{"compound": "CuTlI4", "space_group": "I-4", "method": "WC", "calculated energy band gap [eV]": 0.37}
{"compound": "LiZnPO4 (lithium zinc phosphate)", "space_group": "I-4", "system": "under uniaxial strain of +0.5% in the [100] direction", "expt.": "unstrained LiZnPO4 (Cc): volume = 12.02 Å³/atom (diffraction)", "method": "optB88-vdW+U", "mean atomic volume [Å³ per atom]": 11.6}
{"compound": "ScAgCd2", "space_group": "Fm-3m", "system": "+1.6% biaxial strain parallel to (111), zero out-of-plane strain", "method": "SevenNet-l3i5 (machine-learned potential)", "lowest q = 0 optical phonon frequency ν_opt (minus sign if imaginary) [cm-1]": 74.54}
{"compound": "AlB4P3As2", "space_group": "R3m", "system": "P = 3 GPa", "method": "GFN1-xTB (tight binding)", "remark": "without LO-TO splitting", "maximum zone-center phonon frequency (no LO-TO splitting) [cm-1]": 738}
{"compound": "monoclinic sodium azide", "method": "hybrid DFT (HSE06)", "calculated energy band gap [eV]": 5.36}
{"compound": "SrY3Zn2", "space_group": "P4/mmm", "method": "hybrid DFT (HSE06)", "D(E) averaged from about 0.2 eV below to about 0.2 eV above E_F [states/eV per atom]": 1.020}
{"compound": "PdPtSn2S8", "space_group": "P-1", "system": "+2.4% isotropic strain within the (100) plane", "method": "TASK", "calculated direct gap E_g,dir [eV]": 1.175}
{"compound": "cubic strontium ferrate(IV)", "system": "under uniaxial strain of +3% in the [001] direction", "method": "HISS", "mean atomic volume [Å³ per atom]": 11.3}
{"compound": "Sn2Ge3C", "space_group": "P3m1", "method": "HISS", "lowest q = 0 optical phonon frequency ν_opt (minus sign if imaginary) [cm-1]": 51.38}
{"compound": "GePtO4", "space_group": "I41md", "method": "HSEsol", "mean atomic volume [Å³ per atom]": 9.8}
{"compound": "Cu2ZnSnS4", "space_group": "I-42m", "expt.": "Cu2ZnSnS4 (I-4): formation enthalpy = -468 kJ/mol (at 298 K, by reaction calorimetry from simple sulphides)", "method": "PET-OMAD-S (machine-learned potential)", "formation energy [eV/atom]": -0.49}
{"compound": "PtB2O4", "space_group": "C2/c", "method": "r2SCAN+rVV10", "formation energy [eV/atom]": -1.70}
{"compound": "Ca6SSe5", "space_group": "C2/m", "method": "hybrid DFT (HSE06)", "calculated energy band gap [eV]": 3.04}
{"compound": "Ga2NAs", "space_group": "R3m", "system": "P = 6 GPa", "method": "DFT (r2SCAN)", "volumetric strain [%]": -5.181}
{"compound": "Si4C3Ge", "space_group": "Pmm2", "system": "+1% isotropic strain within the (001) plane", "method": "hybrid DFT (HSE06)", "mean atomic volume [Å³ per atom]": 12.5}
{"compound": "Ga2S5", "space_group": "C2/m", "method": "r2SCAN+D3(BJ)", "ω_max(Γ) of the simulation cell [cm-1]": 420.7}
{"compound": "ordered Ge0.9Si0.1", "space_group": "R3m", "method": "GFN1-xTB (tight binding)", "lowest q = 0 optical phonon frequency ν_opt (minus sign if imaginary) [cm-1]": 38.33}
{"compound": "Fe3Ni3Sb2As", "space_group": "P-6", "method": "hybrid DFT (HSE06)", "remark": "not the ground state", "calculated energy band gap [eV]": 0.00}
{"compound": "Sc4YN5", "space_group": "Immm", "method": "DFT (r2SCAN)", "hole effective mass (harmonic mean over directions) [mₑ]": 0.358, "modulus of rigidity (Hill average) [GPa]": 154.1, "VRH Young's modulus [GPa]": 368.0, "ν_VRH": 0.194, "polycrystalline longitudinal elastic wave velocity v_l [km/s]": 9.354}
{"compound": "YAgTe2", "space_group": "P-421m", "method": "PBE0", "calculated energy band gap [eV]": 2.17}
{"compound": "WMoN", "space_group": "C2/m", "method": "DFT (r2SCAN)", "intrinsic resistivity at 300 K [μΩ cm]": 41.3}
{"compound": "LiRh2NiC", "space_group": "P4/mmm", "system": "same cell size and shape as MgRh2NiC", "method": "DFT-LDA", "D(E) averaged from about 0.2 eV below to about 0.2 eV above E_F [states/eV per atom]": 0.841, "maximum site-projected spin moment [Bohr magnetons]": 0.000}
{"compound": "Pd2AgSn2", "space_group": "P-3m1", "method": "hybrid DFT (HSE06)", "calculated energy band gap [eV]": 0.00}
{"compound": "SnC", "space_group": "P42/mnm", "method": "r2SCANh", "calculated energy band gap [eV]": 1.80}
{"compound": "ordered Cd0.4Hg0.4Zn0.2Se", "space_group": "Cm", "method": "hybrid DFT (HSE06)", "calculated direct gap E_g,dir [eV]": 0.835, "hole effective mass (harmonic mean over directions) [mₑ]": 0.183}
{"compound": "CaGeF6", "space_group": "R-3", "method": "SevenNet-0 (machine-learned potential)", "formation energy [eV/atom]": -3.03}
{"compound": "hexagonal zinc(II) selenide", "system": "under uniaxial strain of +1% in the [1-100] direction", "expt.": "unstrained ZnSe (wurtzite, P63mc): band gap = 2.8 eV", "method": "hybrid DFT (HSE06)", "calculated direct gap E_g,dir [eV]": 2.432}
{"compound": "Ag3VS2Te2", "space_group": "Cmm2", "method": "PET-MAD-S 1.6 (machine-learned potential)", "formation energy [eV/atom]": -0.36}
{"compound": "ordered WS0.5Te1.5", "space_group": "P-3m1", "method": "optPBE-vdW", "mean atomic volume [Å³ per atom]": 24.8}
{"compound": "V4CrFe", "space_group": "P4/mmm", "method": "hybrid DFT (HSE06)", "D(E) averaged from about 0.2 eV below to about 0.2 eV above E_F [states/eV per atom]": 0.427}
{"compound": "SrMgAg5", "space_group": "I-4m2", "method": "DFT (PBEsol)", "mean atomic volume [Å³ per atom]": 20.0}
{"compound": "MgPtPdSn", "space_group": "Pmmm", "method": "mBEEF", "formation energy [eV/atom]": -0.74}